Computed values

| Crystal | Symmetry | Case | Functional | Remark | Result | expt. |
|---|---|---|---|---|---|---|
| InBN2 | R3, no. 146 | - | PBE+D3(BJ) | - | volume 12.4 Å³/atom | - |
| cubic perovskite PbGeO3 | - | +2% uniaxial deformation along [001] | PBEsol+D3 | - | volume 11.4 Å³/atom | unstrained PbGeO3 (R-3): volume = 17.08 Å³/atom (293 K, diffraction) |
| TiPdNi2Si4 | Pm, no. 6 | (001) biaxial strain, ε = -3% | LDA | - | strain normal to the (001) plane 3.897 % | - |
| InSe | - | two-dimensional (2D) nanosheet, +4.8% in-plane biaxial strain | vdW-DF-C09 | - | energy relative to the unstrained cell 32.34 meV/atom; mean in-plane stress, positive in tension 2.759 N/m | - |
| Ge4STe3 | Pm, no. 6 | - | SevenNet-l3i5 (machine-learned potential) | - | shear modulus (Hill average) 10.57 GPa; Young's modulus (Hill average) 27.91 GPa; Poisson's ratio (Hill average) 0.320; longitudinal speed of sound in a polycrystal 2.720 km/s; transverse speed of sound in a polycrystal 1.400 km/s; elastic Debye temperature 155.3 K | - |
| SnGeO4 | P21/c, no. 14 | - | PBEsol | - | shortest distance from Ge to its first shell of neighbours 1.870 Å; longest distance from Ge to its first shell of neighbours 1.954 Å | - |
| Mn2Co2PdNi3 | Pmm2, no. 25 | - | WC | - | density of states within about 0.2 eV of the Fermi level 1.230 states/eV per atom; spin polarisation near the Fermi level 12.20 %; largest spin moment on one atom 3.412 μB | - |
| Hg4STe2Se | Pmm2, no. 25 | - | LDA | - | volume 29.7 Å³/atom | - |
| CdInTeSe | P4/mmm, no. 123 | - | PBEsol | - | lattice constant a 4.182 Å; lattice constant c 5.834 Å; density 7.059 g/cm³; mean distance to the nearest neighbour 2.917 Å; shortest distance from In to its first shell of neighbours 2.917 Å; longest distance from In to its first shell of neighbours 2.957 Å | - |
| GaAl5P2Sb4 | Cm, no. 8 | +1.5% uniaxial deformation along [010] | PET-OMat-S (machine-learned potential) | - | energy relative to the unstrained cell 1.517 meV/atom; uniaxial stress, positive in tension 1.213 GPa | - |
| WMoN2 | C2/m, no. 12 | +2.4% uniaxial deformation along [010] | PBEsol | - | longest distance from W to its first shell of neighbours 2.184 Å; mean transverse strain -0.588 % | - |
| ScTaPtZn | P4mm, no. 99 | - | PBEsol | - | volume 16.7 Å³/atom | - |
| orthorhombic InS | Pnnm | +4.5% shear strain between [100] and [001] | PBEsol | without LO-TO splitting | highest zone-center phonon frequency 317 cm-1 | unstrained InS (Pnnm): highest zone-centre phonon = 317.6 cm⁻¹ (single crystal, 300 K, Raman scattering) |
| CoPt3Si4 | Pm, no. 6 | - | LDA | - | density of states within about 0.2 eV of the Fermi level 0.276 states/eV per atom | - |
| BaMnPb2 | I4/mmm, no. 139 | - | PBE | not the ground state | net magnetic moment 0.94 μB/atom | - |
| Ti2Ru4RhAl3 | P4mm | - | PW91 | - | computed band gap 0.00 eV | - |